With SCAN+rVV10, we obtain for Ni5GaP (P4/mmm, #123) (-1.6% equibiaxial strain in (100)) an average DOS within approximately ±0.2 eV of the Fermi level of 0.167 states/eV per atom.

Calculations on Mg2Sn2HgTe5 (P1, #1) (with the lattice vectors of Cd2Sn2HgTe5) with HSE06 yield an average DOS within approximately ±0.2 eV of the Fermi level of 0.184 states/eV per atom.

With LDA, we obtain for Sc2Ru3Co (R-3m, #166) ([0001] axis strained by +2%, remaining dimensions unchanged) an average DOS within approximately ±0.2 eV of the Fermi level of 0.951 states/eV per atom, a largest local spin magnetic moment μ_spin of 0.000 μB, a strain energy E_s of 5.846 meV per atom and a uniaxial tensile stress (negative in compression) of 6.143 GPa.

Calculations on TaV2C2 (R-3m, #166) (+1.6% (11-20) biaxial strain, out-of-plane dimension fixed) with BEEF-vdW yield an average DOS within approximately ±0.2 eV of the Fermi level of 0.579 states/eV per atom.

Calculations on TaSn (I4/mmm) (on the lattice of VSn) with r2SCAN yield an average DOS within approximately ±0.2 eV of the Fermi level of 0.761 states/eV per atom and a Fermi velocity averaged over the Fermi surface of 4.021 10⁵ m/s.

Calculations on SrAgSn (P-62m, #189) with HSE06 yield an average DOS within approximately ±0.2 eV of the Fermi level of 0.352 states/eV per atom.

With MS-PBEl, we obtain for h-ditungsten trinitride (ε_[0001] = +3.6%, uniaxial) an average DOS within approximately ±0.2 eV of the Fermi level of 0.372 states/eV per atom.

With PBEsol, we obtain for rutile tungsten dioxide (-0.5% equibiaxial strain in (100)) an average DOS within approximately ±0.2 eV of the Fermi level of 0.283 states/eV per atom, a strain energy E_s of 0.710 meV per atom and an average in-plane stress (σ_xx + σ_yy)/2 (tensile > 0) of -1.910 GPa.

With LDA, we obtain for TaS2 (R-3m) an average DOS within approximately ±0.2 eV of the Fermi level of 0.539 states/eV per atom.

With optB86b-vdW, we obtain for IrCuZn6 (Pmm2, #25) an average DOS within approximately ±0.2 eV of the Fermi level of 0.299 states/eV per atom.

With r2SCAN+SOC, we obtain for CaLaAlSn (Amm2, #38) (with the lattice vectors of CaLaGaSn) an average DOS within approximately ±0.2 eV of the Fermi level of 0.487 states/eV per atom and a Fermi velocity averaged over the Fermi surface of 3.269 10⁵ m/s.

With vdW-DF3-opt2, we obtain for Ag3Pd3InSb (Imm2, #44) (+1.2% equibiaxial strain in (010)) an average DOS within approximately ±0.2 eV of the Fermi level of 0.380 states/eV per atom.

Calculations on YSn2 (P6/mmm) with HSE06 yield an average DOS within approximately ±0.2 eV of the Fermi level of 0.553 states/eV per atom and a Fermi velocity averaged over the Fermi surface of 8.130 10⁵ m/s.

With HSE06, we obtain for Fe5Al4Ge (P4/mmm, #123) (remark: doubtful: the cell isn't fully relaxed) an average DOS within approximately ±0.2 eV of the Fermi level of 0.301 states/eV per atom, a DOS spin polarization near E_F of -15.67 % and a largest local spin magnetic moment μ_spin of 2.887 μB.

Calculations on MgCu2-type ZrFe2 (with the lattice vectors of NpFe2) with HISS yield an average DOS within approximately ±0.2 eV of the Fermi level of 0.435 states/eV per atom, a DOS spin polarization near E_F of 26.46 % and a largest local spin magnetic moment μ_spin of 2.796 μB. In experiments on unstrained ZrFe2 (Fd-3m), the ordered moment is 2.11 μB (single crystal, for Fe, 4.2 K, polarized and unpolarized neutron diffraction).

With LDA, we obtain for BaAu4Bi4 (I4/m, #87) (with the lattice vectors of CaAu4Bi4) an average DOS within approximately ±0.2 eV of the Fermi level of 0.348 states/eV per atom.

With r2SCAN, we obtain for VCu6In (P4/mmm, #123) (remark: not the ground state) an average DOS within approximately ±0.2 eV of the Fermi level of 0.368 states/eV per atom, a DOS spin polarization near E_F of -24.13 %, a G_Hill of 38.22 GPa, a VRH-averaged elastic modulus E of 104.8 GPa, an elastic stiffness coefficient c11 of 178.3 GPa and an elastic stiffness coefficient c12 of 95.59 GPa.

With HSE06, we obtain for La2Er2In2O (I4/mmm, #139) (remark: doubtful: the average over energy may be far from the value at the Fermi level itself, and can even change the other way) an average DOS within approximately ±0.2 eV of the Fermi level of 0.348 states/eV per atom.

Calculations on Nb2Mo2AgCu3 (P4mm, #99) (-0.8% equibiaxial strain in (001)) with AM05 yield an average DOS within approximately ±0.2 eV of the Fermi level of 0.817 states/eV per atom.

With LDA, we obtain for CrB-type manganese monoboride (+0.8% equibiaxial strain in (010)) an average DOS within approximately ±0.2 eV of the Fermi level of 0.473 states/eV per atom, a Fermi velocity averaged over the Fermi surface of 3.011 10⁵ m/s and a DOS spin polarization near E_F of 5.75 %.

Calculations on Zr4PtGa (I422, #97) with MS-B86bl yield an average DOS within approximately ±0.2 eV of the Fermi level of 1.037 states/eV per atom.

Calculations on La2Cd6SiGe (Amm2) with HISS yield an average DOS within approximately ±0.2 eV of the Fermi level of 0.209 states/eV per atom.

Calculations on Pb5Si4C (Imm2, #44) (with the lattice vectors of Sn5Si4C) with OFR2 yield an average DOS within approximately ±0.2 eV of the Fermi level of 0.367 states/eV per atom.

Calculations on CeFe3B2 (P6/mmm, #191) with SOGGA yield an average DOS within approximately ±0.2 eV of the Fermi level of 1.028 states/eV per atom, a DOS spin polarization near E_F of -33.16 % and a largest local spin magnetic moment μ_spin of 0.246 μB.